Simulation summary

| formula | space group | functional | index of refraction at 589 nm (excitons included) | experimental value |
|---|---|---|---|---|
| gamma-magnesium orthogermanate | - | HSE06+BSE | 1.838 | refractive index 1.769 (powder, at 589 nm, grain immersion in white light) |
| NaHCl2 | #58 | HSE06+BSE | 1.766 | - |
| 3R-ScAgO2 | - | HSE06+BSE | 2.428 | - |
| Ba3La2Y2O9 | #146 | HSE06+BSE | 2.073 | - |
| MgAl2Se4 | #121 | G0W0+BSE | 2.370 | - |
| BaO | P42/mnm | G0W0+BSE | 1.948 | BaO (Fm-3m): refractive index 1.98 (at 589 nm, made by fusion) |
| Ca6HfO8 | Fm-3m | HSE06+BSE | 1.956 | - |
| lanthanum indate | #74 | HSE06+BSE | 2.172 | - |
| barium thioaluminate | #125 | HSE06+BSE | 2.250 | - |
| ZrSnSiGeO8 | #119 | G0W0+BSE | 1.968 | - |
| fluorite-type MgF2 | Fm-3m | HSE06+BSE | 1.482 | MgF2 (P42/mnm): refractive index 1.385 (at 546 nm) |
| Na2CdSiSe2S2 | #5 | HSE06+BSE | 2.593 | - |
| ScAl4N5 | Immm | HSE06+BSE | 2.397 | Al0.8Sc0.2N (wurtzite, P63mc): refractive index 2.124 (film, at 1550 nm, in the basal plane, prism coupling) |
| Sc2In2Al2GaN7 | Cm | HSE06+BSE | 2.767 | - |
| BeZnSe2 | Pmc21 | HSE06+BSE | 2.705 | - |
| CaAl2Se2Te2 | Cccm | HSE06+BSE | 2.872 | - |
| Mg6SSe5 | #157 | HSE06+BSE | 2.335 | - |
| GaBN2 | #115 | HSE06+BSE | 2.308 | - |
| MgGaAlSe2STe | P1 | HSE06+BSE | 2.799 | - |
| Ga3BN4 | #215 | HSE06+BSE | 2.387 | - |
| barium aluminate | #182 | HSE06+BSE | 1.793 | BaAl2O4 (P63): refractive index 1.683 (at 589 nm) |
| calcium orthostannate | #139 | HSE06+BSE | 2.019 | - |
| Ag2Al2S3O | C2 | G0W0+BSE | 2.322 | - |